First-principles data

crystal & symmetry & case & theory & remark & result & expt. \\
\hline
HfSrO3 & #167 & - & HSE & - & calculated minimum direct band gap 5.829 eV & HfSrO3 (Pnma): band gap 6.1 eV (film, spectroscopic ellipsometry) \\
Al3CuPtNi & #25 & at 2.5 GPa & SG4 & - & density of states within about 0.2 eV of the Fermi energy 0.427 states/eV per atom & - \\
MnSnS3 & #11 & - & GGA-PBEsol & - & average Sn-site bond length (6 nearest neighbors) 2.799 Å & - \\
SnCoF6 & #87 & magnetic ordering: ferromagnetic & r²SCAN & - & highest spin magnetic moment among all atomic sites 2.689 μB & - \\
GaCoNiV & #216 & - & SevenNet-l3i5 (machine-learned potential) & without LO-TO splitting & highest optical phonon frequency at Γ 183 cm^-1 & - \\
antiperovskite SnCa3O & - & (110) plane strained biaxially by -0.75% & OFR2 & doubtful: the gap is so narrow that the bands may be crossed or inverted & calculated minimum direct band gap 0.040 eV & - \\
Ga2B4As3Sb3 & #156 & - & r²SCAN & - & C13 35.64 GPa; C33 226.6 GPa; C44 62.31 GPa; Voigt-Reuss-Hill Poisson ratio ν_VRH 0.196; HV (empirical estimate) 10.84 GPa; longitudinal acoustic velocity (polycrystalline average) 5.795 km s⁻¹ & - \\
In4CuCo2 & #12 & - & GGA-PBEsol & - & softest optical mode frequency at q = 0 (negative if unstable) 36.19 cm^-1 & - \\
NiRb2H4 & #139 & - & GGA-PBEsol & - & Voigt–Reuss–Hill shear modulus 7.13 GPa; VRH-averaged elastic modulus E 18.49 GPa; C11 21.85 GPa; C12 10.52 GPa; C13 10.37 GPa & - \\
Sn2In3Ag4Sb & #156 & - & r²SCAN & - & density of states within about 0.2 eV of the Fermi energy 0.374 states/eV per atom & - \\
PuGe3 & #221 & - & MACE-MPA-0 (machine-learned potential) & not the ground state & atomic volume 19.5 A^3/atom & - \\
CrAgP2S6 & #13 & - & r²SCAN+rVV10 & not the ground state & E_f -0.56 eV/atom & - \\
HfPbS3 & #62 & - & HSE & - & calculated minimum direct band gap 1.968 eV; energy relative to the Pm-3m phase -197.3 meV/atom & - \\
Cs4HClBr2 & #10 & - & PET-OMAD-S (machine-learned potential) & - & E_f -1.49 eV/atom & - \\
ReMnSr2O6 & #225 & at 4 GPa & GGA-PBEsol & doubtful & net magnetization 0.12 Bohr magnetons per atom & ReMnSr2O6 (double perovskite, P21/c) at ambient pressure: saturation moment per atom 0.28 μB (4.2 K, at 5 T) \\
Bi2Na3Cs3 & #156 & - & HSE & - & cell parameter a 5.697 Å; cell length c 13.17 Å; density ρ 3.973 g/cm^3; average distance from each atom to its closest neighbor 3.504 Å & - \\
Nb2O5 & #12 & - & DD-r²SCANH & - & calculated energy gap 5.10 eV & Nb2O5 (phase not stated): band gap 3.49 eV \\
SnCd2GeS6 & #146 & lattice fixed to that of Zn2SnGeS6 & HSE12s & - & calculated minimum direct band gap 1.681 eV & - \\
Pb2ScBiO6 & Fm-3m & - & DD-r²SCANH & - & calculated energy gap 3.92 eV & - \\
CdMgTe2 & #115 & - & GGA-PBEsol & - & Debye temperature ΘD from the average sound velocity 169.0 K & - \\
Mo3C2 & Cmcm & - & DFT-LDA & doubtful: it includes the strain energy of another functional's geometry & E_f -0.13 eV/atom & Mo3C2 (phase not stated): formation enthalpy -64 kJ/mol \\
LaNi4Ag & F-43m & - & HSE & without LO-TO splitting & highest optical phonon frequency at Γ 263 cm^-1 & - \\
BiSc2Sb & #194 & - & r²SCAN & - & density of states within about 0.4 eV of the Fermi energy 0.230 states/eV per atom; energy relative to the P3m1 ordering with 25% unlike pairs -5.763 meV/atom & - \\
InGeBi & #8 & - & PET-OMat-S (machine-learned potential) & - & softest optical mode frequency at q = 0 (negative if unstable) 20.41 cm^-1 & - \\
BiSeI & #11 & (100) plane strained biaxially by +1% & SevenNet-l3i5+D3(BJ) (machine-learned potential) & - & E_strain 0.569 meV/atom; average in-plane stress (σxx + σyy)/2 (tensile > 0) 0.263 GPa & - \\
Ga2Hf5C3 & #166 & (10-10) plane strained biaxially by +0.8% & MACE-MPA-0 (machine-learned potential) & - & atomic volume 15.8 A^3/atom & - \\
TaTiZr4N6 & #38 & (100) plane strained biaxially by +2% & r²SCAN & - & atomic volume 11.7 A^3/atom & - \\
C14H4Te12 & #2 & - & HSE06+D3 & - & cell parameter a 7.031 Å; cell length b 6.950 Å; cell length c 14.12 Å; density ρ 4.319 g/cm^3; average distance from each atom to its closest neighbor 1.571 Å; shortest bond length from Te to its first coordination sphere 2.087 Å & - \\
Pb2V3TiGe2 & #156 & - & r²SCAN & - & density of states within about 0.2 eV of the Fermi energy 0.753 states/eV per atom; DOS spin polarization near EF 40.71 %; highest spin magnetic moment among all atomic sites 1.786 μB & - \\
C18H14N2O2S2 & #14 & - & rVV10 & - & compression modulus 17 GPa & - \\
Zn4CoNb5 & #123 & - & GGA-PBEsol & - & vt (polycrystal) 2.816 km s⁻¹; Debye temperature ΘD from the average sound velocity 379.4 K & - \\
CoMnGe & #107 & - & GGA-PBEsol & - & density ρ 8.874 g/cm^3; average distance from each atom to its closest neighbor 2.439 Å; cell parameter a 2.815 Å; average Mn-site bond length (14 nearest neighbors) 2.649 Å & - \\